Computed values

Formula, Space group, System, expt., Theory, Remark, Result
α-Sr₂VO₄, "I4/mmm, #139", "(100) surface plane, 5.7 Å film", -, HSE12s, -, net moment 0.14 μB per atom
In5P3As2, R-3m, "(11-20) surface, 7.8 Å film", -, HSE06, doubtful, density of states within about 0.2 eV of the Fermi level 0.231 states/eV per atom
CdAs₂, "I4₁22, #98", "point defect Cl_{As}, 1 in 16", -, PET-OMat-S (machine-learned potential), -, substitution energy 0.08 eV
Zr₃TiIn₃Se₈, "R3̄m, #166", "point defect Neᵢ (q = 0), 30-atom cell, from the pure elements", -, r²SCAN+D3(BJ), -, defect formation energy 0.01 eV
YBiSe, "P4/nmm, #129", "(100) surface plane, 6.3 Å film", -, HSE06, -, theoretical band gap 0.00 eV
CaLaPdCu, F-43m, "neutral Ca vacancy, 32-atom cell, from the pure elements", -, HSE06, doubtful: it includes the strain energy of another functional's geometry, defect formation energy 1.78 eV
CsRb2Au3Sb2, R-3m, -, -, r2SCAN, -, volume 34.6 Å³ per atom
TiMo3Si2C6, P3m1, "B substituting for C (site 5 of 6), 1 in 24", -, HSE06, "doubtful: the cells may differ in a second way, such as a distortion that only some of them made, so their differences needn't come from the stated change", substitution energy 0.37 eV
Sr₂CaPd₄Sb₃, "C222, #21", "point defect In_{Pd} (site 2 of 3), 1 in 12", -, PBEsol, -, density of states within about 0.4 eV of the Fermi level 0.415 states/eV per atom
scheelite LuVO₄, -, "point defect Se_{O}, 3.12% Se", "LuVO4 (I41/amd): optical gap 3.76 eV (at an unstated temperature, by optical absorption, on a single crystal)", r²SCANh+SOC, -, theoretical widest gap near the Fermi level 2.215 eV; theoretical gap between filled and empty levels 2.215 eV
Cs₂KI₃, "P3̄m1, #164", "(112̄0) surface plane, 10.5 Å film", -, PBEsol, -, electron affinity 1.70 eV
Ge₃Sb₂Se₂Te₄, "Cm, #8", -, -, r²SCAN+rVV10, -, lattice constant a 7.115 Å; lattice constant b 4.108 Å; lattice constant c 21.11 Å
RhPt₂Pd₈, "C2/m, #12", -, -, PBEsol, -, density of states within about 0.4 eV of the Fermi level 1.657 states/eV per atom
MgCd4Te5, R3m, -, -, HISS, -, theoretical band gap 2.06 eV
La₂Ag₄ZnAl₃, "C222, #21", "point defect La_{Al} (q = 0) (5-fold site), 30-atom cell", -, r2SCAN, -, density of states within about 0.4 eV of the Fermi level 0.589 states/eV per atom
MgLa₂Zn₃Al₄, "P4̄m2, #115", "point defect Mg_{Al} (q = 0) (site 2 of 3), 30-atom cell", -, r²SCAN+SOC, -, density of states within about 0.4 eV of the Fermi level 0.327 states/eV per atom
Zr₄Co₃NiBi₄, "P4̄3m, #215", -, -, HSE06, -, volume 19.5 Å³ per atom
SrMgPt₂Sn, "I4̄m2, #119", "(100) surface plane, 4.3 Å film", -, r2SCAN, -, mean distance to the nearest neighbour 2.709 Å; distance between the film's outermost nuclei 2.590 Å; shortest distance between two atoms 2.603 Å
Ni₇In₃, "C2/m, #12", "(100) surface plane, 13.0 Å film", -, OFR2, -, work function 4.32 eV
Ag8P, I4/mmm, "(100) surface, 8.6 Å film", -, HSE06, -, density of states within about 0.2 eV of the Fermi level 0.251 states/eV per atom
Cd2OS, Pnma, "neutral S vacancy, 32-atom cell", -, r2SCAN, -, mean outward shift of the defect site's first shell of neighbours -0.087 Å; largest shift of a host atom 0.508 Å
Mg3Ir3ZnGa2, P-62m, "Pt substituting for Ir, 1 in 9", -, LDA, doubtful: it includes the strain energy of another functional's geometry, substitution energy -0.57 eV
W₃MoSe₅Te₃, "P1, #1", "point defect Sb_{Te} (next to 3 W), 1 in 12", -, r²SCAN+rVV10, -, lattice constant a 3.389 Å; lattice constant b 5.860 Å; lattice constant c 14.04 Å; mean distance from the doped site to its 3 nearest neighbours 2.753 Å; change in volume per atom -0.428 %
Ca₄NiO₆, "R3̄c, #167", "point defect Sc_{Ca} (8-fold site), 6.25% Sc", -, HLE17, -, net spin moment of the cell 1 μB; largest spin moment on one atom 0.486 μB
InNiSn, "F4̄3m, #216", "point defect In_{Ni} (q = 0), 24-atom cell", -, r2SCAN, -, density of states within about 0.4 eV of the Fermi level 0.331 states/eV per atom
V₃Ni₂Ir, "C2/m, #12", -, -, SevenNet-0 (machine-learned potential), -, bulk modulus 165 GPa
Ba₄Cu₈Te₃Se₅, "Pm, #6", -, -, PBEsol, -, density 6.823 g/cm³; mean distance to the nearest neighbour 2.614 Å; lattice constant a 9.612 Å; lattice constant b 4.248 Å; lattice constant c 10.94 Å; β of the conventional cell 90.35 °
SrMg₅P₄, "P3̄m1, #164", "(112̄0) surface plane, 6.3 Å film", -, HISS, -, theoretical smallest direct gap 1.906 eV
Li₂HgSnTe₄, "I4̄2m, #121", "point defect Sb_{Sn}, 1 in 4", -, HSE06, doubtful: it includes the strain energy of another functional's geometry, substitution energy 1.23 eV
CaMgS2, Cmcm, "(001) surface, 8.2 Å film", -, PBEsol+D3(BJ), -, theoretical band gap 3.07 eV
ordered Zr₀.₈₇₅Ti₀.₁₂₅N, "P4/mmm, #123", -, -, HSE06, -, density of states within about 0.4 eV of the Fermi level 0.284 states/eV per atom
Nb₂VW, "P4/mmm, #123", "point defect Mn_{V}, 1 in 8", -, PBEsol, not the ground state; doubtful, density of states within about 0.4 eV of the Fermi level 1.114 states/eV per atom